C4H8ClNO2S (P21/c): calculated and measured properties

Volume: calculated: r2SCAN+rVV10 10.22 Å³/atom | measured: 10.75 Å³/atom (173 K, diffraction)